CaSnSiO5 (space group C2/c) was studied in r2SCAN, where its static dielectric constant equals 18. Experimentally, CaSnSiO5 (C2/c) has a static permittivity of 11.4 (polycrystal, microwave dielectric measurement).